DFT results

## Nb2SnPb3O9 (space group P-3m1, trigonal)
SevenNet-l3i5 (machine-learned potential) results
mean atomic volume: 16 Å^3/atom

## Ge9Si (space group R3m, rhombohedral), -0.5% equibiaxial strain in (0001)
SevenNet-0 (machine-learned potential) results
mean atomic volume: 23 Å^3/atom

## Ga3AlSb4 (space group R3m), -1% uniaxial strain along [0001]
RPBE results
mean atomic volume: 31 Å^3/atom

## Mo4CP2 (space group P-62m, hexagonal)
DFT-PBE results
mean atomic volume: 13 Å^3/atom

## ThGe2 (space group I41/amd, tetragonal), -0.75% equibiaxial strain in (001)
SevenNet-0 (machine-learned potential) results
mean atomic volume: 23 Å^3/atom

## ZrPtNi2Si4 (space group Pm), at 8 GPa
DFT-PBEsol results
mean atomic volume: 13 Å^3/atom

## SnPbBi2O6 (space group R-3, rhombohedral)
DFT-PBE results
mean atomic volume: 17 Å^3/atom

## InLi3 (space group I4/mmm, tetragonal), at 6 gigapascals
PET-OMat-S (machine-learned potential) results
mean atomic volume: 15 Å^3/atom

## Ni2K2O3F2 (space group C2/m, monoclinic)
PBE+U results
mean atomic volume: 17 Å^3/atom

## NbTaP2 (space group Imm2, orthorhombic)
DFT-r2SCAN results
mean atomic volume: 16 Å^3/atom

## Ta2LiNaO6 (space group R32, rhombohedral)
DFT-r2SCAN results
mean atomic volume: 11 Å^3/atom

## Pb4ReMnSr2 (space group I-4m2, tetragonal)
PET-OMat-S (machine-learned potential) results
remark: doubtful: it relaxed to a cell whose proportions differ from the given one's by over 8%
mean atomic volume: 30 Å^3/atom

## GaIn3Se2S2 (space group P3m1, trigonal)
PET-OMat-S+D3(BJ) (machine-learned potential) results
mean atomic volume: 27 Å^3/atom

## Sc2MgC2 (space group P-3m1, trigonal)
DFT-PBE results
mean atomic volume: 14 Å^3/atom

## orthorhombic BiF3, +1% equibiaxial strain in (001)
DFT-PBEsol results
mean atomic volume: 13 Å^3/atom
observed: unstrained BiF3 (Fm-3m): volume 12.10 Å³/atom (295 K, diffraction)

## L10 PdPt (space group P4/mmm)
DFT-PBEsol results
mean atomic volume: 15 Å^3/atom